Computed values

r2SCAN+rVV10, without spin-orbit coupling, at 300 K run on Cs2Ge2Se5 (I-42m) finished: electron density-of-states effective mass = 0.84 m0, m*_DOS,h = 1.49 m0
r2SCAN meta-GGA run on TiGe3O8 (C2/m), (20-1) surface finished: surface energy γ = 0.84 J m⁻²
r2SCAN+U run on Sn8W8O33 (#1), neutral point defect V_O, O-rich regime finished: formation energy E_f = 1.13 eV
r2SCAN meta-GGA run on Y2Os3Ir (#166) finished: magnetization M = 0.00 μB per atom
HSE06 hybrid DFT run on Ge3As2P (#12) finished: calculated band-gap energy = 0.98 eV
r2SCAN+rVV10 run on RbAgF4 (102) surface (#140) finished: surface energy γ = 0.33 J m⁻²
r2SCAN meta-GGA run on ScZr3N4 (#221), neutral point defect V_N, N-rich regime finished: formation energy E_f = 3.70 eV
HSE06 hybrid DFT run on MgAs (#61) finished: calculated smallest valence-to-conduction band separation at the same k-point = 1.76 eV, calculated energy gap including spin-orbit interaction = 1.59 eV
r2SCAN meta-GGA run on LiBeGaAs2 (P-4m2) finished: bulk modulus = 70 GPa
r2SCAN meta-GGA run on ScIn2Te4 (#65) finished: crystal density = 5.82 g cm⁻³, energy relative to competing phases = 78 meV atom⁻¹, cohesive energy = 3.30 eV per atom, DOS at EF = 0.18 per eV per atom
r2SCAN meta-GGA run on PaGeTe (I4/mmm) (remark: the magnetic order is undecided) finished: largest site-resolved magnetic moment = 0.46 μ_B, saturation magnetisation μ_0M_s = 0.00 T, absolute spin polarisation at the Fermi level = 0.00 %, magnetic energy difference ΔE = E_other − EFM (lowest-energy other order) = -3 meV per magnetic atom
r2SCAN meta-GGA run on Zr3O (#167) finished: cell volume per atom = 18.0 A^3/atom [measured: volume 17.83 Å³/atom (diffraction)]